DFT results

With r²SCAN, we obtain for WMnB (space group Cmcm) a maximum local magnetic moment of 3.33 μB, a J<sub>s</sub> of 0.00 T, an absolute value of the spin polarization at E<sub>F</sub> of 0.00 % and a lowest energy among non-FM spin configurations, referenced to FM of -73 meV per magnetic atom.
Calculations on BeIrFe<sub>2</sub> (space group P4/nmm) with r²SCAN yield a ΔH<sub>f</sub> of -0.2 eV per atom.
Calculations on V<sub>2</sub>HfC (space group I4/mmm) with r²SCAN yield a maximum local magnetic moment of 0.81 μB, a J<sub>s</sub> of 0.00 T, an absolute value of the spin polarization at E<sub>F</sub> of 0.00 % and a lowest energy among non-FM spin configurations, referenced to FM of -34 meV per magnetic atom.
With r²SCAN+rVV10, we obtain for MoLiAsS (space group R3m) a compression modulus of 83 GPa.
Calculations on TcMoTaHf<sub>3</sub>Ba<sub>6</sub>O<sub>18</sub> (space group Pm) with r²SCAN yield an energy lowering from the most stable collinear to a spiral spin structure of 4.0 meV per magnetic atom, a spin rotation per unit length along the spiral propagation direction of 171 ° per nm, a spin-spiral period of 21 Å and an angle away from parallel or antiparallel alignment for the spiral's nearest rotating spins of 80 deg.
With r²SCAN, we obtain for a (100) slab of TiHf<sub>5</sub>Th<sub>10</sub>O<sub>32</sub> (space group P2) a specific surface energy of 2.5 J m⁻².
Experiment gives C3O6 (dry ice, Pa-3) a density of 1560 kg/m³. Calculations on C<sub>3</sub>O<sub>6</sub> (space group P4<sub>1</sub>2<sub>1</sub>2) with optB86b-vdW yield a density ρ of 1.97 g/cm3 and a formation energy with respect to competing phases of 231 meV/atom.
Calculations on Ga<sub>2</sub>Mn<sub>9</sub>Ti<sub>6</sub>Si (space group R-3m) with r²SCAN yield a ΔH<sub>f</sub> of -0.3 eV per atom.
Experimentally, SiO2 (Pnma) has a Young's modulus of 53.9 GPa (MFI zeolite, single crystal, microporous zeolite, nanoindentation). Experimentally, SiO2 (amorphous, vitreous) has a shear modulus of 31 GPa (298 K). Calculations on SiO<sub>2</sub> (space group Pnma) with r²SCAN yield a shear modulus μ of 148 GPa and an elastic modulus of 362 GPa.
With r²SCAN+U, we obtain for W<sub>2</sub>TiO<sub>6</sub> (space group P-1) a volume per atom of 11 A^3/atom.
Calculations on AlScNiS<sub>4</sub> (space group Cc) with r²SCAN+rVV10 yield a volume per atom of 18 A^3/atom.
In the lab, CoO (Fm-3m) shows an ordered moment of 3.864 μB (for Co, 100 K, neutron powder diffraction). Calculations on CoO (space group C2/m) with r²SCAN+U yield a maximum local magnetic moment of 2.58 μB, a J<sub>s</sub> of 0.00 T and a lowest energy among non-FM spin configurations, referenced to FM of -66 meV per magnetic atom.
With r²SCAN, we obtain for BeZnSi<sub>2</sub>N<sub>4</sub> (space group I-4) an electronic dielectric permittivity ε<sub>el</sub> (r2SCAN meta-GGA) of 4.61.
With r²SCAN, we obtain for Cu<sub>2</sub>NiZr (space group P2<sub>1</sub>/c) a volume per atom of 14 A^3/atom.
Calculations on Ir<sub>2</sub>SrO<sub>5</sub> (space group P4<sub>2</sub>/mnm) with r²SCAN yield a volume per atom of 12 A^3/atom.
Calculations on Al<sub>2</sub>CoMg<sub>3</sub>O<sub>8</sub> (space group C2/m) with r²SCAN+U yield a volume per atom of 10 A^3/atom.